Calculated properties

| Compound | Symmetry | System | Theory | Volume [Å³ per atom] | experimental value |
|---|---|---|---|---|---|
| LiBSe2 | P3m1 | under biaxial strain of +3% in the (0001) plane | DFT-PBE | 19 | - |
| MgSnSiO5 | Amm2 | +0.8% uniaxial strain along [001] | r2SCAN+SOC | 11 | - |
| HfTiGeSi3 | C2 | uniaxially strained by -1% along [100] | DFT-PBEsol | 15 | - |
| Sn2Si3C4Ge | R3m | at 6 GPa | rev-vdW-DF2 | 14 | - |
| Ta2O5 | I4/mmm | at 5 GPa | DFT-PBE | 18 | Ta2O5 (Pmmm) at ambient pressure: volume 12.73 Å³/atom (diffraction) |
| MgCu2S2Se | P3m1 | - | DFT-PBEsol | 20 | - |
| Mn3GaN | Pm-3m | under biaxial strain of +1.5% in the (001) plane | DFT-PBE | 11 | unstrained Mn3GaN (Pm-3m): volume 11.85 Å³/atom (diffraction) |
| CoNi2GeAl2 | P4mm | uniaxially strained by -2.4% along [110] | PET-OMat-S (machine-learned potential) | 12 | - |